crystal & symmetry & system & theory & remark & result & experiment \\
\hline
Ag$_3$Sb & Pmmn, orthorhombic & - & PBEsol & - & volume per atom 18.6 Å³/atom & volume = 19.03 Å³/atom (diffraction) \\
KNiI$_4$ & P$\bar{1}$, triclinic & - & PBE & - & density 4.45 g/cm^3; energy above the convex hull of competing phases 75 meV/atom; E$_{coh}$ 2.31 eV/atom; DOS at E$_F$ 0.58 per eV per atom & - \\
K$_3$Cr$_4$F$_{12}$ & P1, triclinic & - & r2SCAN+U & - & net spin moment 0.79 μ_B/atom & - \\
BaBeSiO$_4$ & P6$_3$, hexagonal & - & PBE & - & formation energy from the elements -2.93 eV/atom & - \\
Mn$_2$Rh$_2$Ir & I4/mmm, tetragonal & - & PBE & - & formation energy from the elements -0.22 eV/atom & - \\
maricite-type NaMnPO$_4$ & - & element: Na & r2SCAN & - & binding energy averaged over all Na atoms in the crystal 3.00 eV/atom; mean deinsertion voltage from the starting composition to the Na-free host 3.00 V; Na-induced volumetric strain with respect to the empty framework 20.1 %; energy of the fully Na-extracted structure relative to competing phases 14 meV/atom; gravimetric energy density as a cathode for Na-ion batteries 465 Wh/kg & - \\
vacancy-ordered double perovskite Rb$_2$HfCl$_6$ & - & - & DD-r2SCANH with spin-orbit coupling & - & calculated bandgap energy 7.15 eV & - \\
ZrTa$_2$B$_2$C & Cmmm, orthorhombic & - & r2SCAN & - & formation energy from the elements -0.86 eV/atom & - \\
NaGaH2 & Pnma & - & r2SCAN & - & formation energy from the elements -0.22 eV/atom & - \\
CsMnCl$_3$ & P6$_3$/mmc, hexagonal & - & r2SCAN+rVV10 & - & net spin moment 0.00 μ_B/atom & - \\
Y5Bi3 & P63/mcm & - & r2SCAN & the magnetic order is undecided & net spin moment 0.16 μ_B/atom & - \\
Sc$_2$Ti$_2$B$_5$C & P$\bar{3}$m1, trigonal & - & r2SCAN & - & density 4.04 g/cm^3; DOS at E$_F$ 0.359 per eV per atom & - \\
Ac$_2$MnPoO$_6$ & Fm$\bar{3}$m, cubic & - & PBE+U & - & density 8.64 g/cm^3 & - \\
SrBe3O4 & P-62c & - & HSE06 & - & calculated E$_g$ (direct) 5.75 eV & - \\
CaV$_2$As$_2$ & I4/mmm, tetragonal & - & r2SCAN & - & net spin moment 0.00 μ_B/atom & - \\
Mg2Al2SbN5 & P21 & - & r2SCAN & - & formation energy from the elements -0.97 eV/atom & - \\
Ba$_2$CoOsO$_6$ & C2/m, monoclinic & - & r2SCAN & - & volume per atom 13.5 Å³/atom & - \\
Mn$_2$ScMoO$_6$ & P1, triclinic & - & r2SCAN & - & net spin moment 0.00 μ_B/atom & - \\
CmBO3 & Pnma & - & PBE+U, of the electrons alone, at long wavelengths & - & refractive index (RI) 1.980; birefringence Δn 0.108 & - \\
Zr2B2P & P-6m2 & - & r2SCAN & - & formation energy from the elements -1.08 eV/atom & - \\
MgAl2GeO6 & R3 & - & r2SCAN & - & calculated bandgap energy 5.33 eV & - \\
Tb$_2$CF$_2$ & P$\bar{3}$m1, trigonal & - & r2SCAN & 4f levels left out & calculated E$_g$ (direct) 1.47 eV & - \\
VMoO$_5$ & P4/n, tetragonal & - & r2SCAN+U+rVV10 & - & maximum local magnetic moment 0.69 Bohr magnetons; E(lowest non-FM order) − E(FM) -3 meV per magnetic atom & ordered moment = 0.41 μB (for V, 2 K, neutron powder diffraction) \\
ordered Hf$_{0.5}$Zr$_{0.5}$NiP & P$\bar{3}$m1, trigonal & - & r2SCAN & - & net spin moment 0.00 μ_B/atom & - \\